Calculated properties

orthorhombic SnNbTa$_{2}$S$_{8}$ (Pmm2, No. 25) was studied in rVV10, where its volume equals 21 Å3/atom.
tetragonal SnHf$_{2}$ (I4/mcm, No. 140) was studied in DFT (PBEsol), where its volume equals 22 Å3/atom.
tetragonal HgAg$_{2}$I$_{4}$ (P$\bar{4}$2m, No. 111) was studied in WC, where its formation enthalpy equals -0.4 eV/atom.
Within TM, MgRh2AgB (P4/mmm) is found to have an electronic density of states near the Fermi level (within about 0.2 eV) of 0.170 states/eV per atom.
trigonal GaSnAgF$_{6}$ (P3, No. 143) (-3% biaxial strain in the (0001) plane) was studied in PBEsol+D3(BJ) (remark: doubtful: this method may have relaxed the cell to another structure than the given one), where its energy difference ΔE with respect to the unstrained lattice equals 7.666 meV/atom and its mean in-plane normal stress in the tension-positive convention equals -3.390 GPa.
rhombohedral Zn$_{2}$Cd$_{2}$MgS$_{5}$ (R3m, No. 160) was studied in DFT (r2SCAN), where its volume equals 22 Å3/atom.
Within HISS, Ba3SnO4 (I4/mmm) (remark: doubtful) is found to have a computed E$_{g}$ of 0.3 eV.
Within hybrid DFT (HSE06), Mg2STe (P3m1) (-2% uniaxial strain along [0001]) is found to have a volume of 28 Å3/atom.
orthorhombic Ga$_{2}$BiLaO$_{6}$ (Imm2, No. 44) was studied in hybrid DFT (HSE06), where its computed minimum direct band gap equals 4.652 eV.
Within LAK, 3R-AlAgO$_{2}$ (+0.5% biaxial strain in the (0001) plane) is found to have a volume of 11 Å3/atom. In the lab, unstrained AlAgO2 (P63/mmc) shows a volume of 11.09 Å³/atom (diffraction).
Within DFT (r2SCAN), Na2AgCl3 (Immm) is found to have a volume of 22 Å3/atom.
Within DFT (PBEsol), tetragonal Ga$_{2}$ZnCoLa (I$\bar{4}$m2, No. 119) is found to have a C13 of 79.31 GPa, a C33 of 114.2 GPa, a C44 of 35.27 GPa, a maximum site-projected spin moment of 0.954 Bohr magnetons, a ν$_{H}$ of 0.345 and a polycrystalline longitudinal elastic wave velocity v$_{l}$ of 4.288 km/s.
monoclinic ZnNaLiS$_{2}$ (C2/c, No. 15) was studied in DFT-LDA, where its computed E$_{g}$ equals 2.6 eV. When ZnNaLiS2 (alloy, P-3m1) is measured, the band gap is 3.41 eV (UV-Vis transmission).
Within DFT (PBEsol), orthorhombic AlCsSeS (Ama2, No. 40) is found to have a static ε$_{r}$ of 8.
BSe (R-3m) (-0.8% biaxial strain in the (0001) plane) was studied in HSE06+D3(BJ), where its volume equals 15 Å3/atom.
LiPbF3 (R3m) was studied in DFT (PBEsol), where its lowest optical phonon frequency at Γ (imaginary shown as negative) equals 61.85 cm⁻¹, its relative permittivity ε$_{r}$ (electronic contribution, averaged over directions) equals 3.498, its direction-averaged n(0) equals 1.870 and its double refraction (n$_{e}$ − n$_{o}$) equals -0.007.
tetragonal GaPt$_{2}$Si (P4/mmm, No. 123) was studied in DFT (PBEsol), where its formation enthalpy equals -0.4 eV/atom.
Within DFT (PBEsol), triclinic Ta$_{2}$La$_{4}$Na$_{2}$S$_{11}$O (P1, No. 1) (at 4.5 GPa) (remark: doubtful) is found to have a relative permittivity ε$_{r}$ (electronic contribution, averaged over directions) of 9.014 and a direction-averaged n(0) of 3.002.
Within SevenNet-l3i5 (machine-learned potential), tetragonal AuPd$_{2}$V (P4/mmm, No. 123) is found to have a volume of 16 Å3/atom.
tetragonal Ni$_{2}$LaGe$_{2}$ (I4/mmm, No. 139) was studied in hybrid DFT (HSE06), where its computed E$_{g}$ equals 0.0 eV. As measured, it has a band gap of 0 eV (a metal, no gap).
Within DFT (PBEsol), tetragonal Ca$_{3}$AsFBr$_{2}$ (P4/mmm, No. 123) is found to have a Θ$_{D}$ (elastic) of 309.5 K.
zinc-blende BeSe (F$\bar{4}$3m, No. 216) (+1.6% biaxial strain in the (110) plane) was studied in DFT (PBEsol), where its energy difference ΔE with respect to the unstrained lattice equals 4.282 meV/atom and its mean in-plane normal stress in the tension-positive convention equals 2.762 GPa.
Within DFT (PBEsol), cubic Ag$_{4}$HF$_{3}$ (Pm$\bar{3}$m, No. 221) (remark: without LO-TO splitting) is found to have a top zone-centre optical mode of 274 cm⁻¹.
rhombohedral PbNiO$_{3}$ (R$\bar{3}$, No. 148) was studied in DFT (PBEsol), where its volume equals 15 Å3/atom.
Within SevenNet-0 (machine-learned potential), rhombohedral TaBiCa$_{2}$O$_{6}$ (R$\bar{3}$, No. 148) (remark: without LO-TO splitting) is found to have a top zone-centre optical mode of 711 cm⁻¹.
Within PET-OMat-S (machine-learned potential), La2CoSn (R3m) is found to have a lowest optical phonon frequency at Γ (imaginary shown as negative) of 81.90 cm⁻¹.
Ti2GeO (R3m) was studied in DFT (r2SCAN), where its electronic density of states near the Fermi level (within about 0.2 eV) equals 0.570 states/eV per atom and its average Fermi velocity equals 2.806 10⁵ m/s.
Cd2Mg4S5Se (R3m) was studied in PBE0, where its computed E$_{g}$ equals 3.6 eV.
Within HISS, La2W4Pb3SiC2 (I4mm) is found to have a volume of 19 Å3/atom.
Within DFT (PBEsol), orthorhombic Co$_{3}$Ta (Pmmn, No. 59) is found to have a volume of 12 Å3/atom. Experimentally, Co3Ta (Pm-3m) has a volume of 12.36 Å³/atom (diffraction).
trigonal GeSiCSn (P3m1, No. 156) was studied in DFT (r2SCAN), where its electronic density of states near the Fermi level (within about 0.2 eV) equals 0.038 states/eV per atom.
L10 NiFe (P4/mmm) was studied in WC, where its magnetization M equals 1.6 μB per atom. In experiments on Fe0.5Ni0.5 (alloy, Fm-3m), the saturation moment per atom is 1.65 μB (magnetisation).